Calculated properties

Q: What does PBEsol give for SbAsSe (P4/nmm)?
A: The formation energy from the elements is 0.0 eV atom⁻¹.

Task: estimate the PBEsol result for intermetallic Li<sub>8</sub>Cu (No. 12).
Answer: calculated density 1.245 g/cm³, mean nearest-neighbor separation 2.718 Å, length of lattice vector a 9.990 Å, length of lattice vector b 2.838 Å, unit cell dimension c 12.20 Å and cell angle beta (conventional cell) 113.3 degrees

Q: What does r²SCAN+D3(BJ) give for C4H10N12O8 (C2/c) (at 1.5 GPa)?
A: The mean atomic volume is 9 Å^3/atom.
In the lab, C4H10N12O8 (C2/c) at ambient pressure shows a volume of 10.27 Å³/atom (296 K, diffraction).

Q: What does LDA give for intermetallic Hf<sub>4</sub>Ru<sub>5</sub>Li (No. 123) (at the lattice parameters of Hf<sub>4</sub>Ru<sub>5</sub>Zn) (remark: doubtful: the average over energy may be far from the value at the Fermi level itself, and can even change the other way)?
A: The density of states within about 0.2 eV of the Fermi energy is 0.693 states/eV per atom.

Task: estimate the HSE06 result for CsGeO<sub>6</sub>Cl (No. 149) (uniaxial strain ε = +1.6% along [11-20]).
Answer: mean atomic volume 15 Å^3/atom

Task: estimate the PET-OMAD-S (machine-learned potential) result for GaAl<sub>4</sub>BSb<sub>6</sub> (No. 156) (remark: without LO-TO splitting).
Answer: highest optical phonon frequency at Γ 539 cm-1

Task: estimate the r2SCAN result for Ag<sub>2</sub>CuTiSe<sub>4</sub> (silver copper titanium selenide) (No. 82).
Answer: density of states within about 0.2 eV of the Fermi energy 0.774 states/eV per atom

Task: estimate the GW (G0W0 from r²SCAN) result for Ca<sub>2</sub>ScTaO<sub>6</sub> (calcium scandium tantalum oxide) (No. 225).
Answer: calculated minimum vertical band gap 5.242 eV

Q: What does TASK give for rutile tin dioxide (No. 136) (remark: doubtful: the run may have ended in a false, metastable or unconverged electronic or spin state)?
A: The calculated minimum vertical band gap is 2.743 eV.
As measured, it has a band gap of 3.5 eV (approximate).

Task: estimate the PBEsol result for intermetallic TiMoRuIr<sub>5</sub> (No. 25).
Answer: mean atomic volume 14 Å^3/atom

Q: What does r2SCAN give for NiAg2Mn2O6 (R3) (at 6 GPa)?
A: The m<sub>e</sub>* is 1.22 mₑ.

Q: What does HISS+SOC give for Ti<sub>3</sub>TaZn<sub>2</sub>C<sub>2</sub> (titanium tantalum zinc carbide) (No. 156)?
A: The mean atomic volume is 14 Å^3/atom.

Task: estimate the LDA result for intermetallic Sc<sub>2</sub>Au<sub>2</sub>In<sub>3</sub> (No. 12) (remark: doubtful: it includes the strain energy of another functional's geometry).
Answer: formation energy from the elements -0.5 eV atom⁻¹

Q: What does r2SCAN give for BaLuTe<sub>2</sub>F (No. 123)?
A: The mean atomic volume is 31 Å^3/atom.

Task: estimate the r2SCAN result for TiBi2AlO6 (R3).
Answer: softest optical mode frequency at q = 0 (negative if unstable) 73.12 cm-1

Task: estimate the PBEsol result for Mn<sub>2</sub>AlSi (manganese aluminum silicide) (No. 139) (AFM stacking of FM (100) layers).
Answer: calculated band gap E<sub>g</sub> 0.0 eV